## hcp yttrium [P63/mmc], +0.75% equibiaxial strain in (11-20)
r2SCAN results
N(E) within ~0.2 eV of EF: 1.895 states/eV per atom
average electron speed at the Fermi level: 2.754 10⁵ m/s
E(ε) − E(0): 0.966 meV/atom
⟨σ∥⟩ (tension positive): 0.606 GPa

## body-centered tetragonal indium, +1.5% equibiaxial strain in (110)
PBE results
N(E) within ~0.2 eV of EF: 0.424 states/eV per atom
average electron speed at the Fermi level: 15.51 10⁵ m/s
ħω_p (directional average): 10.57 eV
orientation-averaged ρλ product: 7.212 10⁻¹⁶ Ω m²
⟨σ∥⟩ (tension positive): 0.162 GPa
experimental value: unstrained In (I4/mmm): plasma energy = 10.9 eV (unrestricted Drude plus two-Lorentz fit)

## Co2ZrSi2 [I4/mmm]
rev-vdW-DF2 results
N(E) within ~0.2 eV of EF: 0.509 states/eV per atom

## TiMoAlC [P63mc]
r2SCAN results
N(E) within ~0.2 eV of EF: 0.427 states/eV per atom

## TiTaAl2 [I4/mmm]
PBEsol results
N(E) within ~0.2 eV of EF: 0.624 states/eV per atom
average electron speed at the Fermi level: 4.293 10⁵ m/s
shear modulus (VRH average): 73.57 GPa
modulus of elasticity (Hill average): 188.6 GPa
elastic stiffness constant C11: 188.6 GPa
elastic stiffness constant C12: 143.0 GPa

## TaCoCuAl [P4mm]
PBE results
N(E) within ~0.2 eV of EF: 0.659 states/eV per atom
average electron speed at the Fermi level: 3.460 10⁵ m/s

## NiCoSi2 [P4/mmm]
r2SCAN results
N(E) within ~0.2 eV of EF: 0.492 states/eV per atom
average electron speed at the Fermi level: 4.013 10⁵ m/s

## B2 rhodium aluminide [Pm-3m], under an applied pressure of 3 GPa
LDA results
N(E) within ~0.2 eV of EF: 0.260 states/eV per atom
average electron speed at the Fermi level: 5.304 10⁵ m/s

## NbPt2 [Immm], constrained to the VPt2 lattice
PBEsol results
N(E) within ~0.2 eV of EF: 0.465 states/eV per atom
average electron speed at the Fermi level: 6.861 10⁵ m/s

## LiAu2Al [Fm-3m]
PBEsol results
N(E) within ~0.2 eV of EF: 0.247 states/eV per atom
average electron speed at the Fermi level: 12.95 10⁵ m/s
shear modulus (VRH average): 38.80 GPa
modulus of elasticity (Hill average): 104.6 GPa
elastic stiffness constant C11: 137.4 GPa
elastic stiffness constant C12: 103.1 GPa

## Au5Pd [R32]
optB86b-vdW results
N(E) within ~0.2 eV of EF: 0.316 states/eV per atom

## L21 ZrCu2Al
LDA results
N(E) within ~0.2 eV of EF: 0.303 states/eV per atom
average electron speed at the Fermi level: 7.293 10⁵ m/s

## strontium monosilicide [Cmcm]
PBEsol results
N(E) within ~0.2 eV of EF: 0.391 states/eV per atom
shear modulus (VRH average): 33.05 GPa
modulus of elasticity (Hill average): 80.41 GPa
Poisson's ratio (Hill): 0.216
speed of sound (longitudinal, polycrystalline): 5.047 km s⁻¹
shear sound speed (polycrystalline): 3.036 km s⁻¹

## InAuPdCu [P3m1]
LDA results
N(E) within ~0.2 eV of EF: 0.327 states/eV per atom
average electron speed at the Fermi level: 8.148 10⁵ m/s

## VZn3 [Pm-3m], at 2 GPa
LDA results
N(E) within ~0.2 eV of EF: 0.445 states/eV per atom
average electron speed at the Fermi level: 3.887 10⁵ m/s

## RuNbN2 [P-3m1], constrained to the TaNbN2 lattice
r2SCAN results
N(E) within ~0.2 eV of EF: 0.772 states/eV per atom

## antiperovskite Sc3InC
PBE results
remark: doubtful
N(E) within ~0.2 eV of EF: 0.150 states/eV per atom

## AuCuAl2 [P3m1]
WC results
remark: doubtful
N(E) within ~0.2 eV of EF: 0.272 states/eV per atom

## B2 AuLu [Pm-3m]
LDA results
N(E) within ~0.2 eV of EF: 0.469 states/eV per atom
average electron speed at the Fermi level: 7.280 10⁵ m/s

## NaTl-type lithium aluminide
PBEsol results
N(E) within ~0.2 eV of EF: 0.185 states/eV per atom
average electron speed at the Fermi level: 5.398 10⁵ m/s
shear modulus (VRH average): 35.02 GPa
modulus of elasticity (Hill average): 85.04 GPa
elastic stiffness constant C11: 72.03 GPa
elastic stiffness constant C12: 38.40 GPa

## B1 scandium monoselenide
PBEsol results
N(E) within ~0.2 eV of EF: 0.589 states/eV per atom
average electron speed at the Fermi level: 6.707 10⁵ m/s
shear modulus (VRH average): 43.59 GPa
modulus of elasticity (Hill average): 112.8 GPa
elastic stiffness constant C11: 223.6 GPa
elastic stiffness constant C12: 25.43 GPa

## CaAl2Si2 [P-3m1]
PBEsol results
N(E) within ~0.2 eV of EF: 0.145 states/eV per atom
shear modulus (VRH average): 41.37 GPa
modulus of elasticity (Hill average): 102.4 GPa
elastic stiffness constant C11: 138.4 GPa
elastic stiffness constant C12: 47.01 GPa
elastic stiffness constant C13: 32.26 GPa

## CrB-type nickel monoboride
PBEsol results
N(E) within ~0.2 eV of EF: 0.284 states/eV per atom
average electron speed at the Fermi level: 4.543 10⁵ m/s
ħω_p (directional average): 4.952 eV
orientation-averaged ρλ product: 10.82 10⁻¹⁶ Ω m²

## WGeSi [Fdd2], on the lattice of TiGeSi
PW91 results
N(E) within ~0.2 eV of EF: 0.308 states/eV per atom